Q: What does r²SCAN give for Cu3Zn2Ga (P2/c, monoclinic)?
A: The V/N is 12.7 Å^3/atom.

Q: What does r²SCAN give for Al2HfTi2O9 (R-3c, rhombohedral)?
A: The V/N is 10.1 Å^3/atom.

Task: estimate the r²SCAN result for MnCu2 (I4/mmm, tetragonal).
Answer: V/N 12.5 Å^3/atom

Q: What does r²SCAN give for SrWSiN4 (P63)?
A: The V/N is 15.2 Å^3/atom.

Task: estimate the r²SCAN result for CaLuHf2N4 (P2/m, monoclinic).
Answer: V/N 12.6 Å^3/atom

Q: What does HSE06+D3 give for SOF2 (Cm, monoclinic)?
A: The V/N is 17.9 Å^3/atom.

Q: What does r²SCAN give for HfTa2Fe3Sb3 (Imm2, orthorhombic)?
A: The V/N is 17.8 Å^3/atom.

Q: What does GGA-PBEsol give for LiRh2Ga3 (P-3m1, trigonal)?
A: The V/N is 13.4 Å^3/atom.

Q: What does r2SCAN+rVV10 give for W3BS8 (Pmc2_1, orthorhombic)?
A: The V/N is 21.4 Å^3/atom.

Task: estimate the r²SCAN result for chalcopyrite BeSnP2.
Answer: V/N 19.9 Å^3/atom

Task: estimate the GGA-PBEsol result for Sc2GaGeO2 (P-4m2).
Answer: V/N 15.5 Å^3/atom

Task: estimate the r2SCAN+rVV10 result for HgTe3 (C2, monoclinic).
Answer: V/N 32.3 Å^3/atom

Task: estimate the r²SCAN result for Pb2In2S5 (Cmcm, orthorhombic).
Answer: V/N 24.0 Å^3/atom

Q: What does r²SCAN give for BaPd4Sb4 (I4/m, tetragonal)?
A: The V/N is 22.7 Å^3/atom.

When SrCr2O4 (Pmmn) is measured, the volume is 12.51 Å³/atom (diffraction).
Q: What does HSE give for SrCr2O4 (Pnma)?
A: The V/N is 10.9 Å^3/atom.

Experimentally, AgOCN (P21/m) has a volume of 14.89 Å³/atom (diffraction).
Task: estimate the optB86b-vdW result for AgOCN (P21/m).
Answer: V/N 15.0 Å^3/atom